Computed values

- tetragonal LaCuGa3 (space group I4mm, tetragonal), +2% strain applied along the [110] axis: DFT (r2SCAN) mean atomic volume 19.3 Å³/atom; vs lab value: unstrained LaCuGa3 (I4mm): volume = 19.17 Å³/atom (293 K, diffraction)
- Co5PdNi2 (space group R3m), at 10 GPa: DFT (r2SCAN) electronic DOS in a window of about ±0.2 eV centered on the Fermi energy 0.876 states/eV per atom, spin polarization near EF -68.78 %, maximum atom-resolved spin moment 1.963 μB
- monoclinic Ca2CrSbO6 (space group C2/m, monoclinic): DFT-PBEsol (remark: doubtful) average electron effective mass 0.61 mₑ
- Zr5S4 (space group I4/m), at 5 GPa: GFN1-xTB (tight binding) electronic DOS in a window of about ±0.2 eV centered on the Fermi energy 2.090 states/eV per atom
- hexagonal VNiGe (space group P-6m2, hexagonal): DFT (LDA) (remark: doubtful: it includes the strain energy of another functional's geometry) ΔE (vs. Pnma phase) 68.51 meV atom⁻¹
- orthorhombic K2SI3Br3 (space group Fmm2, orthorhombic), (001) plane strained biaxially by +2.4%, remaining dimensions unchanged: hybrid DFT (HSE06) average electron effective mass 0.34 mₑ
- trigonal AGS (AgGaS2) (space group P3m1, trigonal): GW (G₀W₀@HSE06) calculated electronic band gap 2.08 eV; vs lab value: AgGaS2 (chalcopyrite, I-42d): band gap = 2.7 eV (298 K)
- C4H12F4O2Se2Sn2 (space group P-1): r2SCAN+D3(BJ) d_max from F to its first coordination shell 2.395 Å